Simulation summary

| compound | space group | system | method | V/N [Å³ per atom] | measured |
|---|---|---|---|---|---|
| NbAlAs2Cl2 | P2/m, monoclinic | at 8 gigapascals | r²SCAN+D3(BJ) | 17.9 | - |
| SnGeSi2O8 | Pm | at 7.5 GPa | DFT (PBE) | 9.2 | - |
| CaH2GeO4 | I-42d | at 6 GPa | DFT (r2SCAN) | 9.7 | - |
| CsCl-type LiPd | - | - | optB86b-vdW | 13.0 | volume = 13.31 Å³/atom (diffraction) |
| rock-salt SrS | Fm-3m | - | DFT (PBEsol) | 26.7 | volume = 27.14 Å³/atom (diffraction) |
| B3N2Sb | P63/mmc, hexagonal | - | DFT-LDA | 13.1 | - |
| GaV2O4 | Fd-3m, cubic | - | DFT-LDA | 9.7 | - |
| NiPt2IrSi4 | Pm, monoclinic | (100)-plane biaxial strain: +3% | PET-OMat-S (machine-learned potential) | 15.0 | - |